AlRbP (C2/m), under uniaxial strain of +0.8% in the [010] direction
functional: r2SCAN
theoretical E$_g$^dir: 1.259 eV

MgCd2HgTe4 (P3m1)
functional: PBEsol+D3
theoretical E$_g$^dir: 0.709 eV

beta-gallium(II) selenide (P6$_3$/mmc)
functional: HSE06+D3
lattice parameter a: 3.761 Å
unit-cell parameter c: 16.43 Å
D$_{calc}$: 4.906 g/cc
nearest-neighbor distance averaged over all atoms: 2.454 Å
smallest first-neighbour distance of selenium: 2.459 Å
longest Se bond length in the first coordination shell: 2.459 Å
expt.: a = 3.755 Å (β (GaS type), β assignment uncertain), density = 5.03 g/cm³ (hexagonal)

Y2CoNi3Si4 (P-4m2), +1% biaxial strain in the (100) plane
functional: PBEsol
unit-cell parameter c: 9.597 Å
D$_{calc}$: 6.000 g/cc
nearest-neighbor distance averaged over all atoms: 2.433 Å
smallest first-neighbour distance of yttrium: 2.983 Å
longest Y bond length in the first coordination shell: 3.120 Å
strain along the (100) plane normal: -0.701 %

Lu$_2$O$_2$Cl$_5$ (Cmmm)
functional: r2SCAN
wavenumber of the lowest-lying optical phonon at the Brillouin zone centre (negative if imaginary): -54.59 cm^-1

AuGe4P2 (C2/m)
functional: PBEsol
near-Fermi-level density of states (DOS, window half-width ≈ 0.2 eV): 0.286 states/eV per atom

Mn$_3$Ni$_5$ (I4/mmm)
functional: MEAM (force field)
remark: doubtful: it relaxed to a cell whose proportions differ from the given one's by over 8%; without LO-TO splitting
top zone-centre optical mode: 306 cm^-1

Pt2Ga5 (R-3m)
functional: BEEF-vdW
remark: doubtful: it includes the strain energy of another functional's geometry
heat of formation: -0.39 eV per atom

Co$_5$Ru (Cmmm)
functional: PBEsol+DMFT
largest local d moment surviving at long times in the paramagnet: 0.538 μ_B
largest unscreened (instantaneous) d-shell local moment: 1.564 μ_B
quasiparticle mass enhancement: 1.798

Mg$_3$Pt$_2$ (P$\bar{3}$m1)
functional: PET-OMat-S (machine-learned potential)
Hill-averaged shear modulus G$_H$: 36.34 GPa
Hill Young's modulus E$_H$: 95.42 GPa
elastic constant C$_{11}$: 129.4 GPa
elastic constant C$_{12}$: 64.20 GPa
elastic constant C$_{13}$: 55.34 GPa
elastic constant C$_{33}$: 157.7 GPa

TiTaSi (P4/nmm)
functional: PBEsol
volume per atom: 16.2 Å³ per atom

AgCu3Ga3 (I4mm)
functional: BLYP
near-Fermi-level density of states (DOS, window half-width ≈ 0.2 eV): 0.259 states/eV per atom

tetragonal PtVNb2 (#131), nonmagnetic calculation
functional: LDA
remark: doubtful: it includes the strain energy of another functional's geometry
energy relative to the ferromagnetically initialized configuration: -0.30 meV per V atom

SnIn$_3$Au$_3$Co (Pmm2), AFM stacking of FM (001) layers
functional: PBEsol
lattice parameter a: 3.514 Å
unit cell dimension b: 4.278 Å
unit-cell parameter c: 10.32 Å
D$_{calc}$: 11.92 g/cc
nearest-neighbor distance averaged over all atoms: 2.734 Å

Co$_3$Os$_2$Ge (P$\bar{3}$m1), constrained to the Fe$_2$Co$_3$Ge lattice
functional: PBEsol
near-Fermi-level density of states (DOS, window half-width ≈ 0.2 eV): 1.175 states/eV per atom
highest spin magnetic moment among all atomic sites: 0.055 μ_B

Pb3HgSe4 (P1)
functional: AM05
remark: doubtful: it includes the strain energy of another functional's geometry
heat of formation: -0.47 eV per atom

Ga$_3$ZnTi$_2$ (Cmmm), under uniaxial strain of -0.5% in the [100] direction
functional: HSE06
near-Fermi-level density of states (DOS, window half-width ≈ 0.2 eV): 0.307 states/eV per atom

InCd$_2$AgS$_4$ (I$\bar{4}$2m)
functional: r2SCAN
CBM effective mass: 0.14 m_0

Ca$_5$B$_3$O$_9$F (Cm), strained +4.5% in shear between [100] and [010]
functional: r2SCAN
CBM effective mass: 0.58 m_0

cubic LaTiO$_3$
functional: PET-OMat-S (machine-learned potential)
remark: without LO-TO splitting
top zone-centre optical mode: 609 cm^-1
expt.: LaTiO3 (Pnma): highest zone-centre phonon = 655 cm⁻¹ (300 K, polarized micro-Raman)

Zn$_2$Hg$_3$Se$_5$ (Cm)
functional: PET-MAD-S 1.6 (machine-learned potential)
volume per atom: 26.7 Å³ per atom

Ga$_2$AlZn$_3$Hf (P1)
functional: r2SCAN
near-Fermi-level density of states (DOS, window half-width ≈ 0.4 eV): 0.262 states/eV per atom
relative energy taking the C2/m atomic ordering with 67% unlike-species pairs as zero: 2.317 meV/atom

AsTe (Fm-3m), -0.5% uniaxial strain along [001]
functional: HISS+SOC
theoretical energy band gap: 0.00 eV

C$_{19}$H$_{14}$F$_6$N$_2$ (P$\bar{1}$), at 1.5 gigapascals
functional: HSE06+D3
volume per atom: 9.2 Å³ per atom
expt.: C19H14F6N2 (P-1) at ambient pressure: volume = 10.38 Å³/atom (90 K, diffraction)